Calculated properties

## Cr2N5Nb3 (C2/m, #12)
MACE-MPA-0 (machine-learned potential) results
volume: 10 Å³/atom

## AsClLi2 (P-6m2, #187), under an applied pressure of 8 GPa
r2SCAN results
volume: 16 Å³/atom

## AlAs2Ga (P3m1, #156)
PBEsol results
volume: 23 Å³/atom

## MnO2 (I41/amd, #141)
PBE results
remark: not the ground state
volume: 11 Å³/atom
experiment: MnO2 (P42/mnm): volume 9.30 Å³/atom (diffraction)

## AsGaInP (Cm, #8)
PBEsol results
volume: 24 Å³/atom

## zinc-blende SZn (F-43m, #216), +2% equibiaxial strain in (001)
Stillinger-Weber (force field) results
volume: 20 Å³/atom
experiment: unstrained SZn (F-43m): volume 19.78 Å³/atom (diffraction)

## Cd2Hg3SeTe4 (Imm2, #44)
r2SCAN results
volume: 34 Å³/atom

## C15 ScAl2 (Fd-3m)
SevenNet-l3i5 (machine-learned potential) results
volume: 18 Å³/atom

## NbO4Ti (P-4m2, #115)
MACE-MPA-0 (machine-learned potential) results
volume: 11 Å³/atom

## GeBi2SeTe3 (Imm2)
PBEsol results
volume: 32 Å³/atom

## antiperovskite Ca3OSn
PBEsol results
volume: 22 Å³/atom
experiment: volume 22.59 Å³/atom (diffraction)

## Al4As3Sb (Amm2, #38)
PBEsol results
remark: doubtful
volume: 24 Å³/atom